HgCd2S2Se (space group P3m1)
functional: PBE
remark: without LO-TO splitting
top zone-centre optical mode: 266 cm^-1

ordered PbTe0.5S0.5 (space group R-3m), (0001) biaxial strain, ε_∥ = +3%, ε_⊥ = 0
functional: PBE
remark: without LO-TO splitting
top zone-centre optical mode: 146 cm^-1

ScGe2NbO6 (space group Amm2)
functional: PBE
remark: without LO-TO splitting
top zone-centre optical mode: 735 cm^-1

Ge2Sn2S3Se (space group Cm)
functional: SevenNet-l3i5 (machine-learned potential)
remark: without LO-TO splitting
top zone-centre optical mode: 244 cm^-1

InGaSSe (space group P-6m2), -2% [0001] uniaxial strain
functional: PBE+D3(BJ)
remark: without LO-TO splitting
top zone-centre optical mode: 317 cm^-1

Cu5S2Se2Te (space group R3m)
functional: PET-OMat-S (machine-learned potential)
remark: without LO-TO splitting
top zone-centre optical mode: 315 cm^-1

Cu2NiAg (space group R3m)
functional: EAM (force field)
remark: without LO-TO splitting
top zone-centre optical mode: 255 cm^-1

Ge2SiC (space group P-6m2)
functional: GFN1-xTB (tight binding)
remark: without LO-TO splitting
top zone-centre optical mode: 551 cm^-1

SnSe2, sheet, +3% biaxial strain in its plane
functional: PBE
remark: without LO-TO splitting
top zone-centre optical mode: 238 cm^-1

DyScTe2 (space group R-3m)
functional: SevenNet-0 (machine-learned potential)
remark: without LO-TO splitting
top zone-centre optical mode: 203 cm^-1

LiAg2Ga (space group Fm-3m)
functional: PBEsol
remark: without LO-TO splitting
top zone-centre optical mode: 351 cm^-1

HfGeO4 (space group P-4m2)
functional: PBE
remark: without LO-TO splitting
top zone-centre optical mode: 717 cm^-1

ZrTiGe2 (space group Cmmm)
functional: PET-OMAD-S (machine-learned potential)
remark: without LO-TO splitting
top zone-centre optical mode: 280 cm^-1

GaBAs2 (space group R3m)
functional: CHGNet 0.3.0 (machine-learned potential)
remark: doubtful: it relaxed to a cell whose proportions differ from the given one's by over 8%; without LO-TO splitting
top zone-centre optical mode: 496 cm^-1

L12 Pt3In (space group Pm-3m)
functional: LDA
remark: without LO-TO splitting
top zone-centre optical mode: 191 cm^-1

NbS2 (space group P-3m1)
functional: PBE+D3(BJ)
remark: without LO-TO splitting
top zone-centre optical mode: 406 cm^-1
measured: NbS2 (3-layer polytype, R3m): highest zone-centre phonon = 450 cm⁻¹ (Raman spectroscopy)